[DFT (LDA)] B2 CdSc: mean density of states in a window of roughly ±0.2 eV centred on EF = 1.122 states/eV per atom, ⟨vF⟩ = 3.183 10⁵ m/s
[DFT-PBEsol] magnesium silicon nitride (space group R-3m, no. 166): calculated smallest direct gap = 5.145 eV; vs observed: MgSiN2 (Pna21): smallest direct gap 6.35 eV (film, optical transmittance)
[PBE+D3(BJ)] Li2TeO3 (space group C2/c), -1.2% biaxial strain in the (001) plane: average volume per atom = 12.7 A^3/atom; vs observed: unstrained Li2TeO3 (C2/m): volume 27.53 Å³/atom (diffraction)
[HSE06@PBE] CuAu-ordered Ga2PAs, (001) plane strained biaxially by +1%, remaining dimensions unchanged: calculated smallest direct gap = 1.394 eV; vs observed: GaP0.5As0.5 (alloy, F-43m): smallest direct gap 2.04 eV (polycrystal, 1e+17 carriers per cm³, 300 K, electroreflectance)
[DFT-PBEsol] nickel monoarsenide (space group F-43m, no. 216): density ρ = 6.263 g/cm³, average nearest-neighbour interatomic distance = 2.258 Å, unit cell dimension a = 5.214 Å, shortest Ni nearest-neighbor distance = 2.258 Å; vs observed: NiAs (P63/mmc): density 7.78 g/cm³
[PBE+D3(BJ)] ZnSn2CuO4 (space group P4mm, no. 99): density ρ = 5.613 g/cm³, average nearest-neighbour interatomic distance = 2.055 Å, unit cell dimension a = 3.877 Å, lattice parameter c = 8.469 Å, avg. NN distance at the Cu site (4 neighbors) = 1.970 Å
[DFT-PBEsol] InZnMn6C2 (space group P4/mmm, no. 123): magnetic moment per atom = 0.99 μB per atom
[vdW-DF-cx] hcp elemental magnesium (space group P6_3/mmc, no. 194): average volume per atom = 22.9 A^3/atom; vs observed: volume 23.24 Å³/atom (diffraction)